First-principles data

trigonal GaGeP (P3m1, trigonal), sheared by +4.5% between the [0001] and [11-20] axes | BLYP (remark: doubtful: the gap is so narrow that the bands may be crossed or inverted) | theoretical Eg: 0.03 eV
tetragonal CsNaH₂I₄ (I422, tetragonal) | DFT (r2SCAN) | theoretical Eg: 3.69 eV
Sc3FeO (Pm-3m), -1.5% biaxial strain in the (111) plane, other dimensions held | DFT (r2SCAN) | theoretical Eg: 0.00 eV
rhombohedral barium bismuthate (R-3, rhombohedral), uniaxial [0001] strain of +1.6%, laterally clamped | DFT (r2SCAN) | theoretical Eg: 0.34 eV
orthorhombic BaSrZn₂O₄ (Pmn2₁, orthorhombic) | r2SCAN+D4 | theoretical Eg: 2.76 eV
trigonal Hg₄Zn₂S₃Se₃ (P3m1, trigonal), (0001) plane strained biaxially by -0.75% | revPBE0 | theoretical Eg: 1.10 eV
Zr3VP4 (P3m1) | HISS | theoretical Eg: 0.00 eV
beta-gallium oxide (C2/m, monoclinic), -1% [010] uniaxial strain | GW (G0W0@r2SCAN) | theoretical Eg: 4.59 eV; vs lab value: unstrained Ga2O3 (C2/m): band gap 4.9 eV (direct)
rhombohedral Mo₂Si₃C₅ (R3m, rhombohedral), -0.5% [0001] uniaxial strain | HISS | theoretical Eg: 0.00 eV
tetragonal Ga₂Te₅ (digallium pentatelluride) (I4/m, tetragonal), -2.4% [001] uniaxial strain | AM05 | theoretical Eg: 0.89 eV; vs lab value: Ga2Te5 (I4/m): smallest direct gap 1.36 eV (film, optical absorption corrected for scattering)
orthorhombic Ba₄SiGeO₈ (Pmn2₁, orthorhombic), P = 8 GPa | hybrid DFT (HSE06) | theoretical Eg: 6.59 eV
V6PdSb (Pm-3) | rSCAN | theoretical Eg: 0.00 eV
triclinic MnPSe₄ (P-1, triclinic) | hybrid DFT (HSE06) | theoretical Eg: 0.00 eV
monoclinic ZrTiVS₆ (Cm, monoclinic), at the lattice parameters of ZrTiSnS₆ | HSE06+D3(BJ) | theoretical Eg: 0.67 eV
monoclinic Ba₂Cu₂Cd₂S₅ (C2/m, monoclinic) | hybrid DFT (HSE06) | theoretical Eg: 2.19 eV; vs lab value: band gap 2.21 eV (UV-vis diffuse reflectance)
monoclinic CdZn₅SSe₅ (Cm, monoclinic), sheared by +3.6% between the [001] and [010] axes | DD-r2SCANH | theoretical Eg: 2.78 eV
cubic CaSc₂O₄ (calcium scandate) (Fd-3m, cubic) | MS0 | theoretical Eg: 4.47 eV
orthorhombic Mg₂Mn₂SiGe (Imma, orthorhombic) | PBEsol+DMFT (remark: not the ground state) | theoretical Eg: 0.00 eV
orthorhombic InGa₃SbAs₃ (Amm2, orthorhombic), P = 1 GPa | M06 | theoretical Eg: 1.17 eV
MgAg2SiS4 (P-42m) | hybrid DFT (HSE06) | theoretical Eg: 2.36 eV
orthorhombic ZrSiSb₂ (Amm2, orthorhombic) | DFT (r2SCAN) | theoretical Eg: 0.00 eV
cubic MgLu₃O (Pm-3m, cubic) | hybrid DFT (HSE06) | theoretical Eg: 0.00 eV
tetragonal MoAl₃Cu₂ (P4/mmm, tetragonal) | DFT (r2SCAN) | theoretical Eg: 0.00 eV
trigonal MgO (magnesium oxide) (P3m1, trigonal) | AM05 | theoretical Eg: 3.29 eV; vs lab value: MgO (magnesia, Fm-3m): band gap 7.8 eV